In2SnSe(102) slab (space group #122) by r2SCAN+rVV10 → surface energy 0.5 J/m2
CdAsP(11-2) slab (space group #5) by r2SCAN+rVV10 → surface energy 0.7 J/m2
Ti4MoN4 (space group #87) by PBEsol+DMFT at 600 K, paramagnetic (remark: with its metals' d counts shifted unequally) → mass enhancement by DMFT 1.15, electronic heat capacity coefficient γ by DMFT, per formula unit 9.2 mJ/(mol K²)
Mg2Cd3TeS4(100) slab (space group #36) by r2SCAN → surface energy 0.3 J/m2
Ca3FeRhO6(21-31) slab (space group #167) by r2SCAN (remark: perhaps lowered by a distortion) → surface energy 1.3 J/m2
Sr3Ta4O12 (space group Im-3) by r2SCAN → energy of formation -3.2 eV/atom
MnRu3(20-21) slab (space group #194) by r2SCAN → work function 4.7 eV
BaAg2SiTe4 (space group #121) by HSE06 → calculated band gap 0.6 eV
ZrPdSn (space group F-43m) by HSE06 → volume 21 Å³/atom; vs experimental value: volume = 21.05 Å³/atom (diffraction)
KBaBiO4 (space group #129) by AFQMC on the volume (with the RPA's size correction) → volume by AFQMC 17.31 Å³ per atom, correction by AFQMC to the volume -0.5 %, bulk modulus by AFQMC 65.2 GPa
alpha-alumina by GW (G0W0 from r2SCAN) → calculated band gap 9.6 eV; vs experimental value: band gap = 8.8 eV
BaSeF (space group #12) by diffusion Monte Carlo on cohesion (with LDA's fixed nodes, against r2SCAN+rVV10) → correction by diffusion Monte Carlo to the cohesive energy -0.15 eV per atom